Computed values

PET-OMAD, anharmonic (SCPH), on a structure that the potential relaxed and DFT didn't run on tetragonal Li₂CuSi₂ [I4₁/amd, No. 141], temperature: 300 finished: lowest static frequency in the superlattice at 300 K by SCPH in a learned potential = 43 cm⁻¹, static frequency of the softest mode that doubles the cell at 300 K by SCPH in a learned potential = 80 cm⁻¹, anharmonicity σ, with zero-point motion, at 300 K by SCPH in a learned potential = 0.24, vibrational free energy at 300 K by SCPH in a learned potential = 23.5 meV per atom, temperature from which it is stable by SCPH in a learned potential = 0.0 K
HSE06 hybrid DFT run on Li2TiBr6 [P-31m] finished: computed least direct gap = 2.61 eV
r2SCAN+rVV10 run on monoclinic LaOBr₂ [C2/m, No. 12] finished: volume = 24 Å³/atom
anisotropic Eliashberg theory in PBEsol run on Cu3Au-type Zr₃In finished: superconducting temperature by anisotropic Eliashberg theory = 0.2 K
phonons alone in PBEsol, at 300 K run on tetragonal V₂Os [I4/mmm, No. 139] finished: mean free path of electrons at 300 K = 10.5 nm
r2SCAN meta-GGA run on triclinic Ni₁₁P₄ [P1, No. 1] finished: root-mean-square Fermi velocity = 2.33 10⁵ m/s
r2SCAN+rVV10 run on hexagonal KScO₂ [P6₃/mmc, No. 194] finished: net moment = 0.0 μB/atom
r2SCAN+rVV10 run on trigonal lead fluoride (PbF₂) [P3̄m1, No. 164] finished: lowest optical vibration at Γ = 81 cm⁻¹, highest vibration at Γ, with the longitudinal shift = 361 cm⁻¹, least principal static permittivity = 11.28
r2SCAN meta-GGA run on monoclinic ordered Na₁.₅Li₀.₅BeF₄ [P2₁/c, No. 14] (remark: without LO-TO splitting) finished: top optical phonon = 981 cm-1
r2SCAN meta-GGA run on monoclinic Li₂SeO₄·H₂O [P2₁, No. 4] finished: volume = 11 Å³/atom; vs lab value: volume 11.30 Å³/atom (293 K, diffraction)
DFT (PBEsol) run on ZrSb [P213] finished: phonon-limited resistivity at 300 K along the best direction = 20.10 μΩ cm, ratio of the highest to the lowest resistivity by direction = 1.00, phonon-limited resistivity at 77 K by Ziman's formula = 3.04 μΩ cm, rise of the phonon-limited resistivity with temperature at 300 K = 0.36 % per K, Drude lifetime of the electrons at 300 K = 16.9 fs, plasma energy in PBEsol = 3.80 eV
r2SCAN+rVV10, averaged at 300 K run on orthorhombic ditellurium chloride (Te₂Cl) [Pnma, No. 62] finished: mean hole mass = 0.35 mₑ
r2SCAN meta-GGA run on CsCuMgS2 [I-4m2] (remark: without LO-TO splitting) finished: top optical phonon = 353 cm-1
r2SCAN meta-GGA run on orthorhombic Na₂RuONCl₅ [Pmn2₁, No. 31] finished: volume = 22 Å³/atom
DFT (PBEsol) run on CaMgBi2 [P4/nmm] finished: phonon-limited resistivity at 300 K = 37 μΩ cm
vdW-DF-cx run on tetragonal SrPbS₂ [P4/mmm, No. 123] finished: volume = 26 Å³/atom
HSE06 hybrid DFT run on tetragonal Zr₃GeO₈ [I4̄2m, No. 121] finished: computed band gap = 5.7 eV
r2SCAN meta-GGA run on tetragonal BaNd₂ZnO₅ [I4/mcm, No. 140] finished: volume = 15 Å³/atom; vs lab value: volume 14.72 Å³/atom (diffraction)
r2SCAN meta-GGA run on MgGe3Te4 [R3m] finished: density = 5.71 g/cm³, cohesive energy = 3.07 eV/atom
Boltzmann equation in r2SCAN run on monoclinic RbGaSe₂ [C2/c, No. 15], temperature: 300 finished: mean lattice thermal conductivity in r2SCAN at 300 K = 0.66 W/(m K), lattice thermal conductivity in its worst direction at 300 K by the Boltzmann equation in r2SCAN = 0.26 W/(m K), ratio of the best direction's lattice thermal conductivity to the worst's at 300 K by the Boltzmann equation in r2SCAN = 5.63, mean width of the phonons, as a share of their frequency, at 300 K by the Boltzmann equation in r2SCAN = 7.9 %, share of the lattice thermal conductivity that is tunnelling between modes at 300 K by the Boltzmann equation in r2SCAN = 16 %
r2SCAN meta-GGA run on triclinic lithium potassium molybdate (KLiMoO₄) [P1, No. 1] finished: computed least direct gap = 5.10 eV
HSE06 hybrid DFT run on orthorhombic K₂HgTiO₄ [Amm2, No. 38] finished: computed least direct gap = 3.03 eV
r2SCAN meta-GGA run on Sc2O2Se [P63/mmc] finished: energy of formation = -3.2 eV/atom
r2SCAN+rVV10 run on monoclinic CsBiP₂Se₆ [P2₁, No. 4] finished: density = 4.95 g/cm³, energy above competing phases = -23 meV/atom, cohesive energy = 3.17 eV/atom
perturbation theory (r2SCAN) run on orthorhombic ordered BaMg₀.₅Cd₀.₅Te₂ [Pmc2₁, No. 26], temperature: 300, bands: hse06, carriers: electrons, doping: 19 finished: electronic permittivity, as AMSET was given it = 6.2
isotropic Eliashberg theory in r2SCAN run on cubic Laves phase LaPt₂ finished: superconducting temperature by isotropic Eliashberg theory = 0.0 K; vs lab value: superconducting temperature 0.46 K
r2SCAN meta-GGA run on orthorhombic NbOsSi [Pnma, No. 62] finished: reflectance at 58.4 nm by TDDFT = 31.4 %, reflectance at 30.4 nm by TDDFT = 2.48 %, depth of absorption at 58.4 nm by TDDFT = 8.3 nm, depth of absorption at 30.4 nm by TDDFT = 9.6 nm
r2SCAN+rVV10 run on hexagonal BaNbS₃ [P6₃/mmc, No. 194] finished: density = 4.66 g/cm³, cohesive energy = 5.41 eV/atom, states at Fermi level = 0.26 per eV per atom
r2SCAN+rVV10 run on orthorhombic ordered Na₀.₅Li₀.₅Te [Pmma, No. 51] finished: computed band gap = 0.0 eV
HSE06 hybrid DFT run on trigonal GeAsTe₂I [P3m1, No. 156] finished: computed least direct gap = 0.97 eV
r2SCAN meta-GGA run on orthorhombic Rb₂HfO₃ [Cmcm, No. 63] finished: density = 5.69 g/cm³, energy above competing phases = -50 meV/atom, cohesive energy = 5.43 eV/atom
r2SCAN meta-GGA run on tetragonal SrMg₂Al₂ [I4/mmm, No. 139] finished: phonon-limited resistivity at 300 K along the best direction = 12.60 μΩ cm, ratio of the highest to the lowest resistivity by direction = 1.32, phonon-limited resistivity at 77 K by Ziman's formula in r2SCAN = 2.05 μΩ cm, rise of the phonon-limited resistivity with temperature at 300 K in r2SCAN = 0.374 % per K, Drude lifetime of the electrons at 300 K in r2SCAN = 13.3 fs, plasma energy in r2SCAN = 4.95 eV